α-LiAlH4 (P21/c): theory against experiment

### Volume
| source | value | notes |
|---|---|---|
| r2SCAN+rVV10 | 10.96 Å³/atom | calculated |
| r2SCANh | 11.21 Å³/atom | calculated |
| r²SCAN | 11.22 Å³/atom | calculated |
| HSE | 11.28 Å³/atom | calculated |
| expt. | 11.47 Å³/atom | diffraction |

### Density
| source | value | notes |
|---|---|---|
| HSE | 0.93 g/cm³ | calculated |
| r2SCANh | 0.94 g/cm³ | calculated |
| r2SCAN+rVV10 | 0.96 g/cm³ | calculated |
| r²SCAN | 0.94 g/cm³ | calculated |
| expt. | 0.917 g/cm³ | monoclinic |
| expt. | 0.92 g/cm³ | - |

### Cohesive energy
| source | value | notes |
|---|---|---|
| the RPA on formation and cohesion (on PBE's orbitals) | 2.57 eV/atom | calculated |
| r²SCAN | 2.62 eV/atom | calculated |
| r2SCAN+rVV10 | 2.65 eV/atom | calculated |
| expt. | 1472.7 kJ/mol, or 2.5439 eV per atom | standard enthalpy of atomisation at 298 K |

### Highest zone-center phonon (calculated without LO-TO splitting)
| source | value | notes |
|---|---|---|
| r²SCAN | 1920 cm⁻¹ | calculated |
| expt. | 1829 cm⁻¹ | alpha, monoclinic, powder, 300 K, Raman spectroscopy |

### Formation energy
| source | value | notes |
|---|---|---|
| r²SCAN | -0.199 eV/atom | calculated |
| the RPA on formation and cohesion (on PBE's orbitals) | -0.21 eV/atom | calculated |
| r2SCAN+rVV10 | -0.2 eV/atom | calculated |
| r2SCANh | -0.209 eV/atom | calculated |
| HSE | -0.181 eV/atom | calculated |
| expt. | -116.3 kJ/mol, or -0.2009 eV/atom | formation enthalpy, 298.15 K |
| expt. | -120 kJ/mol, or -0.2 eV/atom | formation enthalpy, 298 K, thermochemical tables |
| expt. | -117 kJ/mol, or -0.202 eV/atom | formation enthalpy, monoclinic, 298.15 K |
| expt. | -28.5 kcal/mol, or -0.206 eV/atom | formation enthalpy, 298 K |